Calculated properties

Ba8Si3GeO16 (Pm, #6) | r²SCAN | formation enthalpy: -3.13 eV per atom
K4SeTe (R-3m) | GGA-PBEsol | frequency of the lowest Γ-point optical mode (negative values denote imaginary frequencies): 45.47 1/cm | ε∞ (isotropic average): 3.471 | lattice thermal conductivity at 300 K, averaged over x, y and z: 1.456 W/(m K) | basal-plane (⊥ c) lattice thermal conductivity at T = 300 K: 1.484 W/(m K) | c-axis lattice thermal conductivity at 300 K: 1.399 W/(m K) | isotopically pure lattice thermal conductivity κ_pure at 300 K, averaged over x, y and z: 1.465 W/(m K)
Sn3CaSrO8 (Cm, #8) | r²SCAN | highest zone-center phonon frequency of the computed cell: 625.9 1/cm | enthalpy of mixing ΔH_mix from the C2/m end members Ca2Sn3O8 and Sr2Sn3O8: 5.640 meV per atom
Ga2Mg3O6 (R3m, #160), (0001) in-plane biaxial strain of -2.4%, no out-of-plane cell relaxation | HSE | calculated minimum direct band gap: 4.830 eV
IrTaSr (P4/nmm, #129) | r²SCAN | electron-phonon resistivity at 300 K: 18.6 μΩ cm
Sn2Au2Ba (P2_1/m, #11) | r²SCAN | volume per atom: 26.3 Å3/atom; vs lab value: Sn2Au2Ba (P4/nmm): volume = 25.76 Å³/atom (273 K, diffraction)
Mg3Cd2ZnSe6 (P3m1) | r2SCAN+D3(BJ)-ATM | hole eff. mass (directional harmonic avg.): 0.483 m_0
Ti3TaSi4 (Pm, #6) | WC | mean density of states in a window of roughly ±0.2 eV centred on EF: 0.496 states/eV per atom
Ti2AlC (R-3m) | HSE | volume per atom: 13.8 Å3/atom
ZrAlN2 (I41/amd), on the lattice of NbAlN2 | HSE | mean density of states in a window of roughly ±0.2 eV centred on EF: 0.171 states/eV per atom
CuCaGe (P-6m2, #187) | HSE (remark: doubtful: it includes the strain energy of another functional's geometry) | formation enthalpy: -0.46 eV per atom
VTlBa2O6 (I4/m, #87) | SevenNet-0 (machine-learned potential) | volume per atom: 14.6 Å3/atom
Cu2BaAs2 (P4/nmm, #129), in the BaCu2Sb2 lattice | r²SCAN | calculated band gap: 0.00 eV
Sb3AsO4F4 (P1, #1) | r2SCAN+D3(BJ) (remark: doubtful: it relaxed to a cell whose proportions differ from the given one's by over 8%) | formation enthalpy: -1.83 eV per atom
GaCu2BS4 (I-4, #82) | GGA-PBEsol | εs: 10.5
yttrium(III) selenide (Y2Se3) (C2/m, #12), -1.5% biaxial strain parallel to (001) | GGA-PBEsol | frequency of the lowest Γ-point optical mode (negative values denote imaginary frequencies): 75.89 1/cm